Calculations on RuNbO₄ in Cmmm with PBE (remark: doubtful: it includes the strain energy of another functional's geometry) yield a heat of formation of -1.81 eV per atom. With r2SCAN, we obtain for CdAs2 in I4122 a computed lowest direct bandgap of 1.192 eV. Calculations on ZnPdP₄ in Pc (-1% [001] uniaxial strain) with PET-MAD-S 1.6 (machine-learned potential) yield a volume per atom of 16.9 Å3/atom. With HSE06@PBE, we obtain for CaBaOSe in P4/mmm (at 1.5 GPa) a computed electronic band gap of 3.20 eV. Calculations on Cu2GeO2 in C2/c with SCAN yield a computed electronic band gap of 1.40 eV. Calculations on MgSn5O6 in Pm (at 5 GPa) with r²SCAN+D3(BJ) yield an a-axis length of 5.551 Å, a lattice parameter b of 3.144 Å, a lattice parameter c of 11.24 Å, a density of 6.151 g/cc, an average nearest-neighbor distance of 2.057 Å and a minimum first-shell distance around Mg of 1.919 Å. With PET-MAD-S 1.6 (machine-learned potential), we obtain for rhombohedral TiBaO₃ (-0.8% biaxial strain parallel to (0001)) a volume per atom of 12.9 Å3/atom. As measured, unstrained TiBaO3 (R3m) has a volume of 12.83 Å³/atom (diffraction). Calculations on In2Al2N3As in Cm (-2.4% uniaxial strain along [010]) with PET-OMAD-S (machine-learned potential) yield a strain energy of 2.927 meV per atom and a σ_uniaxial (tensile > 0) of -2.604 GPa. With r2SCAN, we obtain for NbKSe₃ in R3m (at 1.5 GPa) an a-axis length of 7.162 Å, a lattice parameter c of 9.025 Å, a density of 4.583 g/cc, an average nearest-neighbor distance of 2.620 Å, a minimum first-shell distance around Nb of 2.380 Å and a maximum distance from Nb to its first-shell neighbors of 2.380 Å. Calculations on ordered Mg₀.₅Zn₀.₅Se in Cm (+1.6% biaxial strain parallel to (100)) with PET-MAD-S 1.6 (machine-learned potential) yield a strain energy of 3.579 meV per atom and a mean in-plane stress σ∥ (positive = tensile) of 1.434 GPa. Calculations on Ga₂InAs₂Sb in P3m1 with PBEsol yield an a-axis length of 4.198 Å, a lattice parameter c of 10.43 Å, a density of 5.485 g/cc and an average nearest-neighbor distance of 2.543 Å. Calculations on Hg₃Mg₃Se₅S in Cm (+0.5% biaxial strain parallel to (001)) with PBE yield a me* of 0.05 m0. With GLLB-SC, we obtain for a 2D sheet of SnO (biaxial in-plane strain ε = -1.6%) a computed lowest direct bandgap of 4.290 eV. Calculations on Tm2RuCo2Si5 in Ibam with PBE yield a volume per atom of 15.1 Å3/atom. With AM05, we obtain for TiZrCN in R3m an average DOS within approximately ±0.2 eV of the Fermi level of 0.314 states/eV per atom and an average vF of 6.452 10⁵ m/s. With PET-OMAD-S+D3(BJ) (machine-learned potential), we obtain for Ta₂O₅ in Pmm2 (-2% biaxial strain parallel to (001)) a volume per atom of 11.9 Å3/atom. Experiment gives unstrained Ta2O5 (Pmmm) a volume of 12.73 Å³/atom (diffraction). With PBEsol, we obtain for Sc₄GeO₈ in C2/m (in the Ga₄GeO₈ lattice) an average nearest-neighbor distance of 1.928 Å and a mean first-shell distance at the Sc site of 2.073 Å. With r²SCAN+rVV10, we obtain for Ni₄CoSi₁₀ in I4/mmm an average DOS within approximately ±0.4 eV of the Fermi level of 0.193 states/eV per atom. Calculations on a 2D sheet of PtS with PBEsol yield an average DOS within approximately ±0.2 eV of the Fermi level of 0.526 states/eV per atom. Calculations on Zr3Ge3N8 in Imm2 with PBE (remark: doubtful: it includes the strain energy of another functional's geometry) yield a heat of formation of -0.56 eV per atom. With GFN1-xTB (tight binding), we obtain for ordered InP₀.₂₅As₀.₇₅ in R3m (remark: without LO-TO splitting) a highest optical phonon frequency at Γ of 335 cm-1. With PBEsol, we obtain for ordered In₀.₅Al₀.₅Sb in Pmn2₁ (-0.75% biaxial strain parallel to (100)) an a-axis length of 4.499 Å, a lattice parameter b of 7.674 Å, a lattice parameter c of 7.296 Å, a density of 5.081 g/cc, an average nearest-neighbor distance of 2.690 Å and a minimum first-shell distance around In of 2.788 Å. Calculations on a sheet of GeO with HSE06@PBE yield a computed electronic band gap of 3.78 eV. With PET-OMAD-S (machine-learned potential), we obtain for Ag₂Mg₃P₂S in P4/mmm (remark: without LO-TO splitting) a highest optical phonon frequency at Γ of 366 cm-1.